First-principles data

ScAg2O4 (I41/a), +0.75% uniaxial strain along [001]; DFT-LDA (remark: doubtful: the average over energy may be far from the value at the Fermi level itself, and can even change the other way); mean density of states in a window of roughly ±0.4 eV centred on EF: 0.513 states/eV per atom
Sr4Ga6O12S (I-43m), +1.5% biaxial strain in the (001) plane; r²SCAN; elastic strain energy: 1.741 meV/atom; mean in-plane stress (negative in compression): 1.058 GPa
Sc6Sn2O (P-3m1); r²SCAN; mean density of states in a window of roughly ±0.2 eV centred on EF: 1.169 states/eV per atom
ordered NbPdSi0.75Ge0.25 (Pm), -3.6% uniaxial strain along [010]; r²SCAN; maximum distance from Pd to its first-shell neighbors: 3.212 Å; mean transverse normal strain: 1.560 %
In3VO7 (R3m), +1% biaxial strain in the (0001) plane; HSE06+BSE; Eb^exc of the direct-exciton ground state: 1.388 eV; lowest dipole-allowed exciton energy: 3.434 eV; refractive index at 589 nm including excitonic effects: 2.042
Bi2S3 (P21/m); r²SCAN; V/N: 29 Å3/atom; vs observed: Bi2S3 (Pnma): volume 25.11 Å³/atom (diffraction)
Mo4Te5S3 (Cm), +1.5% shear strain between [001] and [010]; HSE; calculated smallest direct gap: 1.388 eV
Ag2MnGaSe4 (Ama2); GGA-PBEsol; D_calc: 5.630 g/cm^3; mean nearest-neighbour distance: 2.451 Å; lattice constant a: 8.238 Å; b: 8.207 Å; lattice parameter c: 11.45 Å